Simulation summary

Q: What does RS-DDH give for arsenic on the phosphorus site (As_{P}) in Rb2K2HgP2 (#166) (1 in 8)?
A: The computed widest band gap in the vicinity of the Fermi level is 1.996 eV and the computed HOMO-LUMO gap is 1.996 eV.

Task: estimate the evGW0@r2SCAN result for Na2HfI6 (#148).
Answer: computed direct gap E_g,dir 4.404 eV

Q: What does PBEsol give for a neutral Al vacancy (next to 2 Al and 10 Pt) in Pt11Al5 (P2/m) (32-atom cell, Pt-rich)?
A: The defect formation energy is 0.67 eV.

Q: What does HSE06 give for Bi substituting for Zn (site 2 of 6) in CdZn6S7 (R3m) (1 in 18) (remark: doubtful: it includes the strain energy of another functional's geometry)?
A: The substitution energy is 3.35 eV.

Q: What does r2SCAN+D3(BJ) give for a 2D slab of NbW4S5Se5 (#8) (2 layers) (remark: doubtful: the average over energy may be far from the value at the Fermi level itself, and can even change the other way)?
A: The density of states within about 0.2 eV of the Fermi energy is 0.280 states/eV per atom.

Task: estimate the LDA result for a neutral sulfur-site vacancy (V_{S}) (next to 2 Pb and 4 Sn) in Pb2Sn2S3Te (#2) (32-atom cell, from the pure elements) (remark: doubtful: it includes the strain energy of another functional's geometry).
Answer: defect formation energy 2.27 eV

Q: What does PBEsol+DMFT give for WMo3C4 (Pmn21)?
A: The largest lasting magnetic moment of any d shell in the paramagnetic regime is 0.044 μ_B, the maximum instantaneous local moment of a d shell is 1.704 μ_B and the QP mass enhancement is 1.047.

Q: What does PBEsol give for zinc on the nickel site (Zn_{Ni}) (site 1 of 3) in CoNi3CuAl5 (#99) (1 in 12)?
A: The density of states within about 0.4 eV of the Fermi energy is 0.382 states/eV per atom, the spin polarization near E_F is 2.80 % and the largest atomic spin magnetic moment is 0.449 μ_B.

Q: What does r2SCAN+SOC give for the (001) surface of HfAs (Cmcm) (10.9 Å film)?
A: The surface energy per unit area is 1.88 J/m^2.

Q: What does PBEsol give for Fr3CsH4O4 (#1)?
A: The ΔE_f is -1.31 eV/atom.

Q: What does PBEsol+DMFT give for the (100) surface of BaVNiP2 (I-4m2) (7.7 Å film)?
A: The computed E_g is 0.00 eV.

Q: What does r2SCAN+D3(BJ) give for a 2D slab of TaWS2Se2 (#8) (1 layer) (remark: doubtful)?
A: The work function is 5.87 eV.

Q: What does SOGGA give for a neutral yttrium-on-zinc antisite (Y_{Zn}) in Y2CoZn (#123) (32-atom cell)?
A: The density of states within about 0.4 eV of the Fermi energy is 0.818 states/eV per atom, the spin polarization near E_F is -10.18 %, the total magnetic moment per cell is 4.483 μ_B and the largest atomic spin magnetic moment is 0.925 μ_B.

Q: What does r²SCAN give for a (100) film of Ag4Zn5 (about 8 Å thick ({110} on the underlying cubic axes), with Cu for the outermost Ag)?
A: The density of states within about 0.2 eV of the Fermi energy is 0.293 states/eV per atom.

Task: estimate the r2SCAN+SOC result for cobalt on the rhodium site (Co_{Rh}) (site 4 of 4) in W2Rh9Zn (#123) (5.56% Co).
Answer: density of states within about 0.4 eV of the Fermi energy 0.753 states/eV per atom

Task: estimate the OFR2 result for a neutral oxygen interstitial (O_{i}) in MgIrO4 (#14) (24-atom cell).
Answer: density of states within about 0.4 eV of the Fermi energy 0.625 states/eV per atom

Task: estimate the HSE06+D3(BJ) result for NbSe2IBr (P-1).
Answer: computed widest band gap in the vicinity of the Fermi level 1.689 eV and computed HOMO-LUMO gap 1.689 eV

Task: estimate the r²SCAN result for InGa2AlAs4 (#38).
Answer: a 4.083 Å, unit-cell parameter b 8.169 Å and lattice parameter c 11.59 Å

Task: estimate the r²SCAN result for zinc on the silver site (Zn_{Ag}) in silver aluminum sulfide (#156) (1 in 9).
Answer: a 3.538 Å, lattice parameter c 6.762 Å, average distance from the impurity site to the 4 nearest atoms 2.430 Å and volume change per atom -0.108 %

Task: estimate the r²SCAN result for a neutral tantalum-site vacancy (V_{Ta}) (site 1 of 2) in Ta3Nb5P8 (#38) (32-atom cell).
Answer: mean radial displacement of the defect's first coordination shell (positive outward) -0.018 Å and greatest distance moved by any host atom 0.072 Å

Q: What does LDA give for the (11-20) surface of SrCuAs (P-6m2) (8.3 Å film)?
A: The ionisation energy is 3.53 eV.

Task: estimate the HSE06 result for a (11-20)-oriented RhCo3Ni2 surface (#156) (3.8 Å film) (remark: doubtful: it includes the strain energy of another functional's geometry).
Answer: surface energy per unit area 1.78 J/m^2

Q: What does PBEsol give for a neutral palladium-on-selenium antisite (Pd_{Se}) (3-fold site) in a sheet of Pd2Se3 (20-atom cell) (remark: doubtful)?
A: The ionisation energy is 4.68 eV.

Q: What does HSE06+SOC give for yttrium aluminium monoclinic (YAM)?
A: The computed widest band gap in the vicinity of the Fermi level is 6.049 eV and the computed HOMO-LUMO gap is 6.049 eV.

Q: What does OFR2 give for a (1 0 0)-oriented AuCu3 surface (#139) (3.7 Å film)?
A: The density of states within about 0.2 eV of the Fermi energy is 0.348 states/eV per atom.

Q: What does AM05 give for a neutral Au-on-Mn antisite in MnAu5Al (P4/mmm) (28-atom cell, from the pure elements) (remark: doubtful: it includes the strain energy of another functional's geometry)?
A: The defect formation energy is -0.11 eV.

Task: estimate the r²SCAN result for Ge2Si (P21).
Answer: a 5.841 Å, unit-cell parameter b 7.009 Å and lattice parameter c 5.853 Å

Task: estimate the PBEsol result for a neutral yttrium-on-niobium antisite (Y_{Nb}) in YNbAsO (#129) (32-atom cell, from the pure elements) (remark: doubtful).
Answer: defect formation energy 0.70 eV

Q: What does HSE06 give for a neutral aluminum-on-indium antisite (Al_{In}) (site 4 of 5) in In5AlAs6 (#6) (24-atom cell)?
A: The computed widest band gap in the vicinity of the Fermi level is 0.787 eV and the computed HOMO-LUMO gap is 0.787 eV.

Task: estimate the PBEsol result for Ni2B (I4/mmm).
Answer: V/N 9.2 A^3/atom
In the lab, Ni2B (I4/mcm) shows a volume of 8.82 Å³/atom (diffraction).

Task: estimate the LDA result for magnesium on the titanium site (Mg_{Ti}) in ZrTiFe2 (#123) (1 in 8).
Answer: density of states within about 0.4 eV of the Fermi energy 0.616 states/eV per atom

Task: estimate the HSE06 result for tin on the indium site (Sn_{In}) (next to 2 P and 2 Sb) in In2Ga3P2Sb3 (#8) (1 in 6) (remark: doubtful: it includes the strain energy of another functional's geometry).
Answer: substitution energy 1.31 eV